Compound, Space group, System, experiment, Functional, Remark, Result
In2Al5P2Sb5, Cm, on the lattice of In2Ga5P2Sb5, -, DFT (PBEsol), -, mean distance to the nearest neighbour 2.539 Å; mean distance from the Al site to its 4 nearest neighbours 2.575 Å
strontium silver zirconium sulfide (SrAg2ZrS4), No. 35, -, -, DFT (PBE), -, formation energy -1.12 eV per atom
barium lead ruthenium oxide (BaPbRu2O6), No. 121, -, -, DFT (PBE), -, density of states within about 0.2 eV of the Fermi level 0.434 states/eV per atom; spin polarisation near the Fermi level -24.14 %; largest spin moment on one atom 1.290 μB
ordered W0.75Mo0.25Se0.5Te1.5, No. 6, -, -, r2SCAN meta-GGA, -, density of states within about 0.4 eV of the Fermi level 0.244 states/eV per atom
hafnium zirconium tin sulfide (Hf2Zr2SnS10), No. 164, "+1.5% biaxial strain in the (0001) plane, other dimensions held", -, PBE0@PBE, -, calculated band gap 2.51 eV
intermetallic Sc2Ag5Al, No. 166, -2% uniaxial strain along [11-20], -, RPBE, -, density of states within about 0.2 eV of the Fermi level 0.612 states/eV per atom
ordered GeS0.25Se0.25Te0.5, No. 6, -2% biaxial strain in the (001) plane, -, GW (G0W0 from PBE), -, calculated smallest direct gap 0.660 eV
GeSiCSn, P3m1, -, -, r2SCAN+rVV10, -, density of states within about 0.2 eV of the Fermi level 0.167 states/eV per atom
HfTiNb2Si8, Imm2, -, -, DFT (PBEsol), -, formation energy -0.56 eV per atom
rubidium chloride, No. 221, "+1% biaxial strain in the (110) plane, other dimensions held", unstrained RbCl (phase not stated): electronic permittivity = 2.19 (4 K), DFT (PBE), -, mean electronic relative permittivity 2.671
WSSe, -, nanosheet, -, DFT-LDA, doubtful, electron affinity 4.20 eV
potassium scandium niobium oxide (KScNb2O6), No. 38, -, -, MACE-MPA-0 (machine-learned potential), -, bulk modulus 137 GPa
B3AlN2P2, No. 156, -, -, r2SCAN meta-GGA, doubtful: it includes the strain energy of another functional's geometry, formation energy -0.51 eV per atom
lithium gallium telluride, No. 160, -, -, DFT (PBE), -, bulk modulus 24 GPa
sodium tin hafnium oxide (Na2SnHfO4), No. 8, -, -, rev-vdW-DF2, doubtful, hole mass (harmonic mean over directions) 1.929 m_e
aluminum indium nitride (Al2InN3), No. 36, -1.5% biaxial strain in the (001) plane, -, MACE-MPA-0 (machine-learned potential), -, lowest optical phonon at the zone centre (negative if imaginary) 118.0 cm⁻¹
Cd7S3Se2Te2, No. 44, -0.5% biaxial strain in the (010) plane, -, DFT (PBE), -, electron effective mass 0.07 electron masses
CsLiTa2O6, Pmm2, -, -, DFT (PBE), -, formation energy -2.61 eV per atom
SrHfSe3, Pm-3m, -, -, DFT (PBE), -, Poisson's ratio (Hill average) 0.291; longitudinal speed of sound in a polycrystal 4.222 km/s; transverse speed of sound in a polycrystal 2.291 km/s; elastic Debye temperature 249.3 K
NaNbO3, R3m, +2.4% biaxial strain in the (0001) plane, -, r2SCAN+rVV10, -, "energy relative to the unstrained cell 12.18 meV/atom; mean in-plane stress, positive in tension 6.517 GPa"
β-tin nitride, No. 176, -, "Sn3N4 (γ, spinel, Fd-3m): band gap = 1.55 eV", r2SCAN meta-GGA, -, calculated band gap 0.28 eV
A15 Mo3Ga, No. 223, -, -, WC, -, density of states within about 0.2 eV of the Fermi level 0.447 states/eV per atom
Pb2RuZrO6, I4/m, on the lattice of Pb2RuTiO6, -, DFT (PBEsol), -, magnetic moment 0.20 μB per atom
WMoO6, -, sheet, -, DFT (PBEsol), without LO-TO splitting, highest zone-center phonon 1046 cm⁻¹
intermetallic NiAg, No. 166, -, -, EAM (force field), -, elastic constant C44 33.45 GPa; Poisson's ratio (Hill average) 0.367; longitudinal speed of sound in a polycrystal 4.309 km/s; transverse speed of sound in a polycrystal 1.974 km/s; elastic Debye temperature 271.2 K
strontium scandium copper sulfide (SrScCuS3), No. 63, -, -, DFT (PBE), -, volume 20.3 Å³ per atom
zincblende indium antimonide, -, -, volume = 33.98 Å³/atom (diffraction), DFT (PBEsol), -, volume 34.6 Å³ per atom
ordered Ta0.5Nb0.5P, No. 25, +0.5% uniaxial strain along [100], -, DFT (PBEsol), -, lattice constant a 3.302 Å; lattice constant b 3.313 Å; lattice constant c 5.685 Å; density 8.966 g/cm³; mean distance to the nearest neighbour 2.519 Å; shortest distance from P to its first shell of neighbours 2.518 Å
AlC2N, P2221, -, -, DFT (PBEsol), -, hole mass (harmonic mean over directions) 0.455 m_e
Sb2S, No. 64, -, -, DFT (PBEsol), -, lattice constant a 3.865 Å; lattice constant b 13.58 Å; lattice constant c 11.27 Å; density 6.189 g/cm³; mean distance to the nearest neighbour 2.642 Å; shortest distance from Sb to its first shell of neighbours 2.493 Å
K2Ni3Se4O12, C2/m, -, -, PBE+U, -, lattice constant a 16.89 Å; lattice constant b 5.513 Å; lattice constant c 7.059 Å; β of the conventional cell 92.50 °
intermetallic YNiAl, No. 189, -, -, LAK, -, density of states within about 0.2 eV of the Fermi level 0.717 states/eV per atom